| Crystal | Space group | System | experiment | Method | Remark | Result |
|---|---|---|---|---|---|---|
| tetragonal V5Mo4 | I4/mmm, #139 | neutral interstitial nitrogen atom, 27-atom supercell | - | r²SCAN | - | density of states within about 0.4 eV of the Fermi level 0.764 states/eV per atom |
| trigonal Ir2Rh7 | P-31m, #162 | platinum replacing iridium, sublattice concentration 1/6 | - | HSEsol | - | density of states within about 0.4 eV of the Fermi level 0.916 states/eV per atom |
| hexagonal Ru7Ir3 | P-6m2, #187 | - | - | r²SCAN | - | density of states within about 0.4 eV of the Fermi level 0.853 states/eV per atom |
| trigonal Nb5MoC3N3 | P3m1, #156 | - | - | HSE | - | density of states within about 0.4 eV of the Fermi level 0.296 states/eV per atom |
| monoclinic MgCu9Sn2 | C2/m, #12 | neutral copper vacancy (site 3 of 3), 36-atom supercell | - | HSE03 | - | density of states within about 0.4 eV of the Fermi level 0.289 states/eV per atom |
| trigonal Co4Pd3 | P3m1, #156 | iridium replacing cobalt (site 2 of 8), x_Ir = 4.17% | - | r2SCAN+rVV10 | - | density of states within about 0.4 eV of the Fermi level 0.840 states/eV per atom; spin polarisation near the Fermi level -66.73 %; net spin moment of the cell 51.53 μB; largest spin moment on one atom 2.179 μB |
| MgNi2 | Fd-3m | Ag substituting for Ni, 1 in 16 | - | r²SCAN | - | density of states within about 0.4 eV of the Fermi level 0.858 states/eV per atom |
| Mg5Ta3N8 | R-3m | neutral Mg-on-Ta antisite, 32-atom cell | - | r2SCAN+rVV10 | - | density of states within about 0.4 eV of the Fermi level 0.177 states/eV per atom |
| tetragonal Ni2GaSi | P4/mmm, #123 | cobalt replacing nickel, sublattice concentration 1/16 | - | HSE | - | density of states within about 0.4 eV of the Fermi level 0.202 states/eV per atom |
| cubic MgScPtAu | F-43m, #216 | - | - | GGA-PBEsol | - | density of states within about 0.4 eV of the Fermi level 0.494 states/eV per atom |
| monoclinic MnFe4Pt3Ni2 | C2/m, #12 | cobalt replacing nickel, sublattice concentration 1/6 | - | r²SCAN | doubtful: the cells may differ in a second way, such as a distortion that only some of them made, so their differences needn't come from the stated change | density of states within about 0.4 eV of the Fermi level 0.530 states/eV per atom; spin polarisation near the Fermi level -53.91 %; net spin moment of the cell 58.03 μB; largest spin moment on one atom 3.838 μB |
| Ni3C | P6322 | Pd substituting for Ni, 1 in 18 | - | r2SCAN-L | - | density of states within about 0.4 eV of the Fermi level 0.672 states/eV per atom |
| hexagonal ordered Hf0.5Zr0.5N | P-6m2, #187 | carbon replacing nitrogen, x_C = 25% | - | HSE | - | density of states within about 0.4 eV of the Fermi level 0.203 states/eV per atom |
| tetragonal BaAg2Al2 | P4/nmm, #129 | neutral silver vacancy (4-fold site), 30-atom supercell | - | HSE | - | density of states within about 0.4 eV of the Fermi level 0.463 states/eV per atom |
| monoclinic Fe3Co4Pt3Ni2 | Pm, #6 | gold replacing nickel (13-fold site), sublattice concentration 1/6 | - | vdW-DF-C09 | - | density of states within about 0.4 eV of the Fermi level 1.045 states/eV per atom; spin polarisation near the Fermi level -54.94 %; net spin moment of the cell 52.66 μB; largest spin moment on one atom 2.791 μB |
| Ca2ScAg3 | P4/mmm | Pd substituting for Ag (13-fold site), 8.33% Pd | - | GGA-PBEsol | - | density of states within about 0.4 eV of the Fermi level 0.697 states/eV per atom |
| fcc cobalt | - | - | Co (cubic close-packed (fcc), nanocrystalline, Fm-3m): ordered moment = 1.8 μB (film, 21.6 nm, for Co, 300 K, SQUID magnetometry) | r²SCAN | - | density of states within about 0.4 eV of the Fermi level 0.766 states/eV per atom; spin polarisation near the Fermi level -68.76 %; largest spin moment on one atom 1.914 μB |
| NbCrP | P31m | - | - | GGA-PBEsol | - | density of states within about 0.4 eV of the Fermi level 0.793 states/eV per atom; spin polarisation near the Fermi level 8.16 %; largest spin moment on one atom 0.159 μB |
| Cu2Cr3SbSe8 | R-3m | neutral Se vacancy (next to 2 Cr, 1 Cu and 1 Sb), 28-atom cell | - | OFR2 | - | density of states within about 0.4 eV of the Fermi level 0.303 states/eV per atom; spin polarisation near the Fermi level 37.28 %; net spin moment of the cell 16.81 μB; largest spin moment on one atom 3.098 μB |
| rhombohedral CdSnAsSb | R3m, #160 | lithium replacing cadmium, sublattice concentration 1/7 | - | r²SCAN | - | density of states within about 0.4 eV of the Fermi level 0.203 states/eV per atom |
| cubic Ti6InBi | Pm-3, #200 | - | - | vdW-DF-cx | - | density of states within about 0.4 eV of the Fermi level 1.509 states/eV per atom |
| tetragonal Y4AgIn | P4/mmm, #123 | palladium replacing silver, sublattice concentration 1/4 | - | MS-PBEl | - | density of states within about 0.4 eV of the Fermi level 1.162 states/eV per atom |
| rhombohedral Ca2SnBiO6 | R3, #146 | neutral bismuth-on-calcium antisite (site 1 of 2), 30-atom supercell | - | r²SCAN | - | density of states within about 0.4 eV of the Fermi level 0.089 states/eV per atom |
| Mg2Pd2Pt4B | I4/mmm | - | - | LAK | - | density of states within about 0.4 eV of the Fermi level 0.481 states/eV per atom |